When As_P (next to 3 Ga and 6 Ta) in hexagonal TaGaP in P-62m, hexagonal (x_As = 11.1%) is calculated with DFT-PBEsol, the lattice parameter along the a axis is 6.953 Å, the unit-cell parameter c is 3.351 Å, the mean distance between the dopant and its 9 nearest neighbours is 2.658 Å and the change in average atomic volume is 1.294 %.
We ran DFT-PBE on the (11-20) rhombohedral Zn2PI surface in R3m, rhombohedral (8.1 Å thick layer) and found that its valence band maximum below the vacuum level is 5.4 eV.
When Cr_Mn in cubic MnS in Fm-3m, cubic (1 in every 16 substituted) is calculated with DFT-PBEsol (remark: not the ground state), the average DOS within approximately ±0.4 eV of the Fermi level is 0.583 states/eV per atom, the spin polarization P close to the Fermi level is -19.11 %, the net spin magnetization integrated over the cell is 66.63 μ_B and the maximum local spin moment is 3.822 μ_B.
When MnFe2Co2Ni7 in Pmmm is calculated with DFT-PBE, the lattice parameter along the a axis is 3.531 Å, the lattice constant b is 3.591 Å and the unit-cell parameter c is 10.59 Å.
When TaSnS2 in P63/mmc is calculated with MACE-MPA-0 (machine-learned potential), the mean atomic volume is 22 Å3/atom. In experiments on TaSnS2 (P63/mmc), the volume is 20.49 Å³/atom (diffraction).
When tetragonal Ba2SrCaNb4O12 in I4/mmm, tetragonal is calculated with MACE-MPA-0 (machine-learned potential), the E_form is -2.9 eV atom⁻¹.
We ran DFT-PBEsol on a nanosheet of 1T-TiSe2 (1L nanosheet) (remark: doubtful: it includes the strain energy of another functional's geometry) and found that its E_form is -1.1 eV atom⁻¹.
We ran PBE0 on orthorhombic SnGeSi2O8 in Immm, orthorhombic (remark: doubtful: it includes the strain energy of another functional's geometry) and found that its ΔE_mix vs. Cmmm GeSiO4 and Cmmm SnSiO4 is 24.69 meV atom⁻¹.
When trigonal ordered Ta0.5Nb0.5C in P-3m1, trigonal is calculated with DFT-PBEsol, the mean atomic volume is 12 Å3/atom.
We ran DFT-PBE on tetragonal Sr2ZrMnO6 in P4/mmm, tetragonal (remark: not the ground state) and found that its mean atomic volume is 13 Å3/atom.
When a nanosheet of ordered Hf0.75Ti0.25S2 is calculated with DFT-r2SCAN, the lattice parameter along the a axis is 6.214 Å, the lattice constant b is 7.182 Å, the avg. NN distance rNN is 2.487 Å, the vertical distance between the top and bottom atoms is 2.893 Å and the average distance from Hf to its 6 nearest neighbors is 2.533 Å.
We ran DFT-PBE on neutral v_N (site 2 of 2) in δ-MoN in P63mc, hexagonal (N-rich environment, 32 atoms per supercell) and found that its formation energy is 1.7 eV.